MnPd (Pm-3m): theory against experiment

Volume
- calculated, DFT (LDA): 13.53 Å³/atom
- calculated, SevenNet-l3i5 (machine-learned potential): 15.3 Å³/atom
- measured: 15.63 Å³/atom (diffraction)

Lattice constant a
- calculated, DFT (LDA): 3.002 Å
- measured: 3.16 Å (β, CsCl type, approximate)